Calculated properties

PBE+U gives Mn₃O₈Sn₂V in C2/m a V/N of 13 Å³/atom.
PET-OMat-S (machine-learned potential) predicts that C₆SiTa₅V₂ in R3m (+1% isotropic strain within the (0001) plane) has a V/N of 12 Å³/atom.
LDA gives SnCdSeTe in Pm a theoretical VBM–CBM gap of 0.0 eV.
PBEsol+SOC gives a sheet of WMoO6 (remark: doubtful) a CBM depth below vacuum of 7.1 eV.
MACE-MPA-0 (machine-learned potential) predicts that In2Ga2SiO8 in C2/m has a G_VRH of 59.67 GPa, an E_Hill of 157.2 GPa, a Voigt-Reuss-Hill Poisson ratio ν_VRH of 0.317, a longitudinal wave speed cL in a polycrystal of 6.432 km/s, a polycrystalline transverse sound velocity of 3.329 km/s and a Debye characteristic temperature from elastic data of 478.6 K.
LDA predicts that Al₂NP in P3m1 (remark: doubtful) has a G_VRH of 62.13 GPa, an E_Hill of 158.7 GPa, a c11 of 196.8 GPa, a c12 of 78.71 GPa, a c13 of 65.72 GPa and a c33 of 261.7 GPa.
HSE gives 4H-Si in P63/mmc a theoretical VBM–CBM gap of 1.5 eV. Measurements on Si (α) find a band gap of 1.1 eV.
LDA predicts that Co₂NiSi₆ in Cmmm (remark: doubtful: it includes the strain energy of another functional's geometry) has an E − E(I4/mmm ordering) of -3.060 meV/atom.
RPBE gives BCV in P6̄m2 (+2.4% isotropic strain within the (112̄0) plane) a density of states N(E) averaged over approximately EF ± 0.2 eV of 0.601 states/eV per atom and a mean magnitude of the group velocity on the Fermi surface of 3.993 10⁵ m/s.
GGA-PBE predicts that HgMgS₄Zn₂ in P3m1 (-2.4% isotropic strain within the (0001) plane) has a strain component in the direction normal to (0001) of 1.714 %.
vdW-DF-C09 gives a freestanding sheet of SSeSn a lowest zone-center optical phonon frequency (negative if imaginary) of 140.3 cm^-1.
GGA-PBEsol gives a sheet of PbCl2 (+1.5% biaxial strain in its plane) (remark: without LO-TO splitting) a highest-frequency Γ mode without LO–TO splitting of 178 cm^-1.
LDA predicts that rock-salt BrNa has a V/N of 24 Å³/atom. When BrNa (Fm-3m) is measured, the volume is 26.64 Å³/atom (diffraction).
PBEsol+U gives CrF₃ in R3̄c (+1.2% isotropic strain within the (0001) plane) a largest on-site spin moment of 2.860 Bohr magnetons. In the lab, unstrained CrF3 (R-3c) shows an ordered moment of 3 μB (for Cr, 4.2 K).
PET-OMat-S (machine-learned potential) gives SnSi6C7 in R3m (+3% uniaxial strain along [1-100]) a ΔE vs. the undeformed cell of 11.88 meV/atom and a tension-positive uniaxial stress of 11.12 GPa.
GGA-PBE gives CuO in P4₂/mmc (sheared by +1.5% between the [110] and [001] axes) a lowest zone-center optical phonon frequency (negative if imaginary) of 172.5 cm^-1.
GGA-PBE predicts that GeSiW in I4mm (-1% isotropic strain within the (001) plane) has a strain component in the direction normal to (001) of 0.454 %.
PET-OMat-S (machine-learned potential) predicts that B2 GaNi (in the unit cell of NiAl) has a bulk modulus K of 170 GPa.
GGA-PBE predicts that Zr4CN3 in Cmmm has an a of 6.545 Å, a length of lattice vector b of 9.249 Å, a c of 3.272 Å, a crystallographic density Dx of 7.025 g/cc, a mean nearest-neighbour distance of 2.304 Å and a shortest Zr–neighbor distance in the first coordination shell of 2.294 Å.
MACE-MPA-0 (machine-learned potential) gives Mo₂S₂SeTe in P3m1 (remark: doubtful: it includes the strain energy of another functional's geometry) a formation enthalpy of -0.6 eV atom⁻¹.
GGA-PBE predicts that bcc Co has a density of states N(E) averaged over approximately EF ± 0.2 eV of 1.508 states/eV per atom, a mean magnitude of the group velocity on the Fermi surface of 3.194 10⁵ m/s, a spin polarization near the Fermi level of -80.70 % and a largest on-site spin moment of 1.746 Bohr magnetons. Measurements on Co (Im-3m) find an ordered moment of 1.7 μB (film, for Co).
CHGNet 0.3.0 (machine-learned potential) predicts that rock-salt SeSn has a bulk modulus K of 46 GPa. In experiments on SeSn (Pnma), the bulk modulus is 31 GPa (isothermal).
GGA-PBEsol predicts that Co₂Nb in Fd3̄m (in the unit cell of MoCo₂) has a density of states N(E) averaged over approximately EF ± 0.2 eV of 1.444 states/eV per atom and a largest on-site spin moment of 0.000 Bohr magnetons.
MACE-MPA-0 (machine-learned potential) gives As₂K in Fd3̄m a longitudinal wave speed cL in a polycrystal of 4.232 km/s, a polycrystalline transverse sound velocity of 2.116 km/s and a Debye characteristic temperature from elastic data of 244.3 K.